DFT results

crystal, space group, system, functional, calculated smallest direct gap [eV], expt.
ZnO, -, -1.5% biaxial strain in the (0001) plane, WC, 0.872, "unstrained ZnO (wurtzite, P63mc): band gap 3.2 eV"
Ga₄PAs₃, R3m, -, GW (G₀W₀@PBE), 1.279, "Ga4PAs3 (alloy, F-43m): band gap 1.72 eV (film, photoluminescence)"
GeO₂, P6₄22, on the lattice of TiO2, r2SCANh, 3.074, "unstrained GeO2 (rutile, P42/mnm): band gap 4.6 eV (single crystal, spectroscopic ellipsometry)"
AgZnF3, Pnma, on the lattice of NaZnF3, PBE0@PBE, 4.279, -